Calculated properties

LDA run on AlGa2B2As5 (space group #8), (010)-oriented surface, 5.6 Å slab finished: ionization potential = 5.36 eV
LDA run on GaBaLiP2 (space group #12), (110)-oriented surface, 7.6 Å slab finished: ionization potential = 4.24 eV
r²SCAN run on TiSrO3 (space group #148), (11-20)-oriented surface, 8.0 Å slab finished: ionization potential = 6.05 eV; vs experiment: TiSrO3 (cubic perovskite, Pm-3m): ionisation energy = 7.5 eV ((001) face, photoelectron spectroscopy)
HISS+SOC run on SrNaAs (space group #216), (110)-oriented surface, 10.1 Å slab finished: ionization potential = 3.93 eV
vdW-DF-C09 run on MnCa2I6, substitutional tellurium impurity at the iodine site in a sheet, on 1 of 24 sublattice sites (remark: doubtful) finished: ionization potential = 5.84 eV
LDA run on K2RbI3 (space group #71), (010)-oriented surface, 10.7 Å slab finished: ionization potential = 5.86 eV
LDA run on ordered Mg0.25Zn0.75O (space group #11), (010)-oriented surface, 7.5 Å slab finished: ionization potential = 5.17 eV
rMS-RPBEl run on Rh2WO6 (space group P42/mnm), (001) surface, 4.5 Å film finished: ionization potential = 4.51 eV
GGA-PBEsol run on ZrCdF6 (space group #225), (001)-oriented surface, 12.7 Å slab finished: ionization potential = 9.55 eV
HSE06 run on ordered Sr0.5Ca0.5Te2 (space group #125), (100)-oriented surface, 10.3 Å slab finished: ionization potential = 5.28 eV
r2SCAN+D3(BJ)-ATM run on ScSeS (space group #4), (100)-oriented surface, 7.4 Å slab (remark: doubtful: the cells may differ in a second way, such as a distortion that only some of them made, so their differences needn't come from the stated change) finished: ionization potential = 5.12 eV
HSE06 run on Rb2NiCl5 (space group I4mm), (100) surface, 17.6 Å film finished: ionization potential = 7.57 eV
GGA-PBEsol run on TaFeSr2O6 (space group #14), (010)-oriented surface, 11.2 Å slab (remark: not the ground state) finished: ionization potential = 4.73 eV
HISS run on CdSe (space group Pmmn), (100) surface, 8.6 Å film finished: ionization potential = 6.66 eV; vs experiment: CdSe (P63mc): ionisation energy = 6.62 eV (photoemission)
r²SCAN run on AuPS2 (space group Pm), sheet, 3 layers (remark: doubtful) finished: ionization potential = 4.72 eV
GGA-PBEsol run on ZnTe (space group #59), (100)-oriented surface, 8.6 Å slab finished: ionization potential = 5.37 eV; vs experiment: ZnTe (F-43m): ionisation energy = 5.79 eV